Simulation summary

Crystal  Space group  System  Theory  Remark  Result  measured
BaSrGaGe  Amm2  -  r2SCAN meta-GGA  -  density of states within about 0.2 eV of the Fermi level 0.460 states/eV per atom; mean Fermi velocity 3.013 10⁵ m/s; Drude plasma energy (mean over directions) 1.998 eV; resistivity times mean free path, ρλ (mean over directions) 43.38 10⁻¹⁶ Ω m²  -
2H-CuAlO2  P63/mmc  +0.8% biaxial strain in the (10-10) plane  rigid-ion Morse (force field)  without LO-TO splitting  highest zone-center phonon frequency 942 cm⁻¹  unstrained CuAlO2 (delafossite, R-3m): highest zone-centre phonon 767 cm⁻¹ (powder, Raman spectroscopy)
In2GaAl2As5  I-4m2  -  r2SCAN+D3(BJ)-ATM  doubtful: it includes the strain energy of another functional's geometry  formation energy -0.46 eV per atom  -
B₂GaAl₂N₅  I4̄m2  -  r2SCAN meta-GGA  -  mean electron effective mass 0.51 electron masses  -